Computed values

With PBEsol, we obtain for CaZn2P2 (P-3m1) (at 5 GPa) a cell parameter a of 3.917 angstrom, a cell length c of 6.573 angstrom, a density of 4.425 g cm⁻³, a mean distance to the closest neighbouring atom of 2.463 angstrom, a shortest Ca–neighbor distance in the first coordination shell of 2.829 angstrom and a largest Ca–ligand distance in the first coordination shell of 2.829 angstrom. Measurements on CaZn2P2 (trigonal P-3m1 Zintl phase) at ambient pressure find a = 4.038, c = 6.836 Å (powder X-ray diffraction refinement).

Calculations on wurtzite GeC (P63mc) (at 4.5 GPa) with PBEsol yield a cell parameter a of 3.204 angstrom, a cell length c of 5.272 angstrom, a density of 5.996 g cm⁻³, a mean distance to the closest neighbouring atom of 1.965 angstrom, a shortest C–neighbor distance in the first coordination shell of 1.965 angstrom and a largest C–ligand distance in the first coordination shell of 1.975 angstrom.

With PBEsol, we obtain for B2 ZrRu (Pm-3m) (at 6 GPa) a cell parameter a of 3.201 angstrom, a density of 9.734 g cm⁻³, a mean distance to the closest neighbouring atom of 2.772 angstrom, a shortest Zr–neighbor distance in the first coordination shell of 2.772 angstrom, a largest Zr–ligand distance in the first coordination shell of 2.772 angstrom and a relative volume change of -2.811 %. When ZrRu (Pm-3m) at ambient pressure is measured, a = 3.253 Å (diffraction).

Calculations on antifluorite Na2Se (Fm-3m) (+0.5% biaxial strain in the (111) plane) with PBEsol yield a cell parameter a of 6.786 angstrom, a density of 2.656 g cm⁻³, a mean distance to the closest neighbouring atom of 2.928 angstrom, a shortest Na–neighbor distance in the first coordination shell of 2.928 angstrom, a largest Na–ligand distance in the first coordination shell of 2.942 angstrom and a strain along the (111) plane normal of -0.333 %. In the lab, unstrained Na2Se (Fm-3m) shows a density of 2.625 g/cm³ (283 K). In the lab, unstrained Na2Se (fluorite, Fm-3m) shows a = 6.81 Å (X-ray diffraction).

With PBEsol, we obtain for tetragonal RuIrNiAl3 (P4mm) a cell parameter a of 2.976 angstrom, a cell length c of 8.660 angstrom, a density of 9.372 g cm⁻³ and a mean distance to the closest neighbouring atom of 2.530 angstrom.

With PBEsol, we obtain for AlB2-type NbB2 (P6/mmm) (at 4 GPa) a cell parameter a of 3.084 angstrom, a cell length c of 3.271 angstrom, a density of 7.058 g cm⁻³, a mean distance to the closest neighbouring atom of 1.993 angstrom, a shortest B–neighbor distance in the first coordination shell of 1.781 angstrom and a largest B–ligand distance in the first coordination shell of 1.781 angstrom. Experiment gives NbB2 (hexagonal, P6/mmm) at ambient pressure a density of 6.97 g/cm³. Experiment gives NbB2 (ε, hexagonal, P6/mmm) at ambient pressure a = 3.089, c = 3.303 Å.

Calculations on rock-salt CaTe (Fm-3m) (-2% biaxial strain in the (111) plane) with PBEsol yield a cell parameter a of 6.245 angstrom, a density of 4.577 g cm⁻³, a mean distance to the closest neighbouring atom of 3.122 angstrom, a shortest Te–neighbor distance in the first coordination shell of 3.122 angstrom, a largest Te–ligand distance in the first coordination shell of 3.122 angstrom and a strain along the (111) plane normal of 1.716 %. As measured, unstrained CaTe (B1, Fm-3m) has a density of 4.33 g/cm³. As measured, unstrained CaTe (rock-salt, Fm-3m) has a = 6.34 Å (298 K).

With PBEsol, we obtain for rock-salt NbC (Fm-3m) a cell parameter a of 4.450 angstrom, a density of 7.908 g cm⁻³, a mean distance to the closest neighbouring atom of 2.225 angstrom, a shortest C–neighbor distance in the first coordination shell of 2.225 angstrom and a largest C–ligand distance in the first coordination shell of 2.225 angstrom. In experiments on it, a = 4.47 Å (fcc, 298 K) and the density is 7.82 g/cm³ (cubic, theoretical (fully dense)).

Calculations on tetragonal BeSO4 (I-4) (+2% biaxial strain in the (001) plane) with PBEsol yield a cell parameter a of 4.618 angstrom, a cell length c of 6.855 angstrom, a density of 2.386 g cm⁻³, a mean distance to the closest neighbouring atom of 1.505 angstrom, a shortest Be–neighbor distance in the first coordination shell of 1.625 angstrom and a largest Be–ligand distance in the first coordination shell of 1.625 angstrom. In the lab, unstrained BeSO4 (I-4) shows a = 4.49, c = 6.9 Å (diffraction). In the lab, unstrained BeSO4 (tetragonal, I-4) shows a density of 2.5 g/cm³ (298 K).

Calculations on zinc-blende InP (F-43m) with PBEsol yield a cell parameter a of 5.879 angstrom, a density of 4.766 g cm⁻³, a mean distance to the closest neighbouring atom of 2.546 angstrom and an average nearest-neighbor distance around In (CN = 4) of 2.546 angstrom. Measurements on InP (F-43m) find a = 5.87 Å (cubic, single crystal) and a density of 4810 kg/m³ (zincblende, 298 K).

With PBEsol, we obtain for B1 AgBr (at 4 GPa) a cell parameter a of 5.553 angstrom, a density of 7.284 g cm⁻³, a mean distance to the closest neighbouring atom of 2.776 angstrom, a shortest Br–neighbor distance in the first coordination shell of 2.776 angstrom, a largest Br–ligand distance in the first coordination shell of 2.776 angstrom and a relative volume change of -6.215 %. Experimentally, AgBr (rock-salt, Fm-3m) at ambient pressure has a density of 6.473 g/cm³. Experimentally, AgBr (sodium chloride structure, Fm-3m) at ambient pressure has a = 5.77 Å (298 K).

With PBEsol, we obtain for CuAu-ordered Ga0.5Al0.5N (+1% biaxial strain in the (001) plane) a cell parameter a of 3.175 angstrom, a cell length c of 4.377 angstrom, a density of 4.695 g cm⁻³, a mean distance to the closest neighbouring atom of 1.915 angstrom, a shortest Ga–neighbor distance in the first coordination shell of 1.955 angstrom and a largest Ga–ligand distance in the first coordination shell of 1.955 angstrom.